Q: What does HLE17 give for Ba$_{2}$CdTe$_{2}$F$_{2}$ (P-4m2, no. 115) (cell parameters taken from Ba$_{2}$ZnTe$_{2}$F$_{2}$)?
A: The calculated lowest direct band-gap energy E$_{dir}$ is 2.492 eV.

Task: estimate the r²SCANh result for ZnCN$_{2}$ (I-42d, no. 122) (external pressure of 4 GPa).
Answer: calculated lowest direct band-gap energy E$_{dir}$ 5.123 eV

Q: What does HSE give for Cs5CuO2Te (P4/mmm) (at 1 GPa)?
A: The calculated lowest direct band-gap energy E$_{dir}$ is 1.980 eV.

Q: What does LMBJ give for Cu$_{2}$InGaSe$_{4}$ (I-42m, no. 121)?
A: The calculated lowest direct band-gap energy E$_{dir}$ is 0.502 eV.

Q: What does B1WC give for YWN3 (Pm) (+2.4% biaxial strain in the (001) plane)?
A: The calculated lowest direct band-gap energy E$_{dir}$ is 2.149 eV.

Task: estimate the HSE result for InGa$_{3}$P$_{3}$Sb (P3m1, no. 156).
Answer: calculated lowest direct band-gap energy E$_{dir}$ 0.362 eV

Task: estimate the GGA-PBEsol result for NaLiAu$_{2}$F$_{8}$ (C2/m, no. 12).
Answer: calculated lowest direct band-gap energy E$_{dir}$ 2.187 eV

Q: What does SCAN give for BaHfIrAl (F-43m, no. 216) (remark: doubtful: the gap is so narrow that the bands may be crossed or inverted)?
A: The calculated lowest direct band-gap energy E$_{dir}$ is 0.850 eV.

Q: What does SCAN0 give for SrAgSeCl (P4/nmm, no. 129)?
A: The calculated lowest direct band-gap energy E$_{dir}$ is 3.010 eV.

Q: What does GW (G₀W₀@r²SCAN) give for ordered Rb$_{2}$Se$_{0.5}$Te$_{0.5}$ (P4/mmm, no. 123) (cell parameters taken from K$_{4}$SeTe)?
A: The calculated lowest direct band-gap energy E$_{dir}$ is 3.688 eV.

Task: estimate the SOGGA11-X result for Sr$_{2}$HfPtO$_{6}$ (C2/m, no. 12) (+1.5% (001) biaxial strain).
Answer: calculated lowest direct band-gap energy E$_{dir}$ 5.847 eV

Q: What does r²SCAN+D3(BJ)-ATM give for ordered GaP$_{0.4}$As$_{0.6}$ (C2, no. 5)?
A: The calculated lowest direct band-gap energy E$_{dir}$ is 1.499 eV.
Experiment gives GaP0.4As0.6 (alloy, F-43m) a band gap of 1.91 eV (300 K).